CuAgNiGa [#216] by SevenNet-l3i5 (machine-learned potential) -> volume 13.7 Å³/atom
BaPbSn2O6 [Amm2], +2% biaxial strain in the (001) plane by optB88-vdW -> energy relative to the unstrained cell 9.264 meV/atom, mean in-plane stress, positive in tension 4.787 GPa
Tl4AgScH8 [#65] by PET-MAD-S 1.6 (machine-learned potential) -> volume 16.8 Å³/atom
TaTiAl6 [#12] by PBEsol -> mean distance from the Ti site to its 12 nearest neighbours 2.804 Å
CoCu3 [Pmmm], +3% biaxial strain in the (001) plane by PBEsol -> calculated band gap 0.00 eV
V3Ni2Ge [#227] by PBE -> formation energy -0.14 eV/atom
InS [#194] by r2SCAN+rVV10+SOC -> elastic constant C13 13.82 GPa, elastic constant C33 36.88 GPa, elastic constant C44 10.41 GPa, Poisson's ratio (Hill average) 0.270
WMo3S8 [Pmm2] by GFN1-xTB (tight binding) (remark: doubtful: it relaxed to a cell whose proportions differ from the given one's by over 8%) -> calculated smallest direct gap 1.248 eV
NbWAl10 [#148] by PET-OMAD-S (machine-learned potential) -> bulk modulus 118 GPa
PrNiAs [P63/mmc] by PBE -> formation energy -1.02 eV/atom
Sn3SSe2 [#164] by PBEsol -> formation energy -0.23 eV/atom
PtNiGeSi [Pmn21], +1.5% biaxial strain in the (100) plane by MACE-MPA-0 (machine-learned potential) -> energy relative to the unstrained cell 2.643 meV/atom, mean in-plane stress, positive in tension 1.951 GPa
ZrTi3O8 [#21], +2.4% biaxial strain parallel to (010), zero out-of-plane strain by HSE03 -> calculated smallest direct gap 3.331 eV
NbNF [#31] by LDA -> density of states within about 0.2 eV of the Fermi level 0.396 states/eV per atom
cubic GeTe [#225], -3% isotropic strain within the (001) plane by PBEsol -> volume 24.2 Å³/atom; vs measured: unstrained GeTe (Fm-3m): volume 27.27 Å³/atom (diffraction)
CuFeV4O12 [#2], +0.5% axial strain in the [100] direction by LDA -> largest spin moment on one atom 3.391 μB, energy relative to the unstrained cell 0.003 meV/atom, uniaxial stress, positive in tension 0.158 GPa
YFe5 [P6/mmm], -2% biaxial strain in the (0001) plane by SevenNet-0 (machine-learned potential) -> volume 14.0 Å³/atom; vs measured: unstrained YFe5 (P6/mmm): volume 13.90 Å³/atom (diffraction)
Tl2Pb2CrO6 [#139] by PBE -> density of states within about 0.4 eV of the Fermi level 0.395 states/eV per atom, spin polarisation near the Fermi level 34.80 %
AgCu2Al [P3m1], at 7.5 GPa by PBE+D3 -> density of states within about 0.4 eV of the Fermi level 0.252 states/eV per atom
cubic KAlO2 by PBE -> density 2.474 g/cm³, mean distance to the nearest neighbour 2.148 Å, lattice constant a 8.075 Å, mean distance from the K site to its 20 nearest neighbours 3.407 Å; vs measured: a = 7.69 Å (cubic, high-cristobalite related)
Fe3TeO6 [#146] by HSEsol -> largest spin moment on one atom 3.905 μB
Ba2ZrTiO6 [#25], +1.5% axial strain along [001] at fixed cross-section by WC -> mean electron effective mass 0.68 m_e
Ta2NbCo9 [P4/mmm] by r²SCAN -> density of states within about 0.4 eV of the Fermi level 0.975 states/eV per atom
Na3VAs2Cl2 [#42], P = 2 GPa by AM05 -> volume 22.6 Å³/atom